{"formula": "La3TiAl2O9", "sg": "Cmmm", "case": "neutral La vacancy (site 2 of 2), 30-atom cell, from the pure elements", "xc": "DFT-PBEsol", "remark": "doubtful", "formation energy [eV]": 5.5}
{"formula": "ordered Hf0.5Ti2.5Rh4In", "sg": "P2/m", "xc": "DFT-r2SCAN", "remark": "doubtful: the cells may differ in a second way, such as a distortion that only some of them made, so their differences needn't come from the stated change", "lattice parameter a [Å]": 8.061, "b-axis length [Å]": 4.244, "lattice parameter c [Å]": 8.102, "conventional unit cell angle β [degrees]": 116.6}
{"formula": "VS2N3Cl2", "sg": "P-1", "case": "neutral N vacancy (next to 1 S and 1 V), 32-atom cell", "xc": "DFT-r2SCAN", "net magnetic moment of the simulation cell (spin only) [Bohr magnetons]": 1, "largest on-site spin moment [Bohr magnetons]": 0.964}
{"formula": "HfTiVSe6", "sg": "Cm", "case": "2D sheet, 1 layer", "xc": "rVV10", "workfunction [eV]": 5.6}
{"formula": "Ba5Sb4", "sg": "P2_1/c", "case": "Bi incorporated on the Sb sublattice (7-fold site), 1 in 16", "xc": "r2SCAN+rVV10", "remark": "doubtful: it includes the strain energy of another functional's geometry", "substitutional energy [eV]": 0.3}
{"formula": "Ni2GeO4", "sg": "Fd-3m", "case": "Si incorporated on the Ni sublattice, 1 in 8", "xc": "DFT-PBEsol", "remark": "doubtful: the moment doesn't fit the electron count, so bands are partly filled on this k-mesh", "net magnetic moment of the simulation cell (spin only) [Bohr magnetons]": 12.21, "largest on-site spin moment [Bohr magnetons]": 1.473}
{"formula": "ordered Rb0.5K0.5SbS2", "sg": "C2", "case": "Ge incorporated on the Sb sublattice (site 2 of 2), 1 in 8", "xc": "DFT-PBEsol", "substitutional energy [eV]": 0.6}
{"formula": "La5Ga2", "sg": "C2/c", "case": "(001)-oriented surface, 13.0 Å film", "xc": "PET-OMAD-S (machine-learned potential)", "surface energy σ [J/m^2]": 0.8}
{"formula": "Ru2Rh9Pt", "sg": "P4/mmm", "case": "neutral Rh vacancy (site 4 of 4), 48-atom cell, from the pure elements", "xc": "PET-OMat-S (machine-learned potential)", "formation energy [eV]": 1.9}
{"formula": "RuCoNiAl", "sg": "I-4m2", "case": "(100)-oriented surface, 7.2 Å film", "xc": "DFT-r2SCAN", "mean density of states in a window of roughly ±0.2 eV centred on E_F [states/eV per atom]": 0.617, "spin polarization near the Fermi level [%]": -20.77, "largest on-site spin moment [Bohr magnetons]": 1.858}
{"formula": "Au2Ag7InSn2", "sg": "Amm2", "case": "neutral Ag vacancy (next to 8 Ag and 4 Au), 36-atom cell", "xc": "DFT-r2SCAN", "average outward displacement of the defect's nearest neighbors [Å]": -0.048, "maximum host-atom displacement [Å]": 0.209}
{"formula": "Zn2SnPbAs2Sb2", "sg": "C2", "xc": "SevenNet-0 (machine-learned potential)", "remark": "doubtful: it relaxed to a cell whose proportions differ from the given one's by over 8%", "G_VRH [GPa]": 10.39, "VRH-averaged elastic modulus E [GPa]": 28.64, "highest zone-center phonon frequency of the computed cell [cm⁻¹]": 207.8, "Poisson's ratio (Hill)": 0.378, "polycrystalline longitudinal sound velocity [km/s]": 3.013, "v_t (polycrystal) [km/s]": 1.336}
{"formula": "Sr2Au4ZnSi3", "sg": "P-4m2", "case": "neutral Si on the Au site (site 1 of 3), 30-atom cell", "xc": "DFT-r2SCAN", "average outward displacement of the defect's nearest neighbors [Å]": -0.046, "maximum host-atom displacement [Å]": 0.053}
{"formula": "GaAlNSb", "sg": "Cc", "xc": "MACE-MPA-0 (machine-learned potential)", "formation energy [eV/atom]": -0.3}
{"formula": "SrH2F4", "sg": "Fddd", "xc": "DFT-r2SCAN", "calculated band gap [eV]": 8.3}
{"formula": "ordered Mg0.25Zn0.75O", "sg": "Cmcm", "xc": "DFT-HSE06", "calculated band gap [eV]": 3.2, "lab value": "Mg0.25Zn0.75O (alloy, wurtzite, P63mc): band gap = 3.8 eV (film, 300 K, optical absorption)"}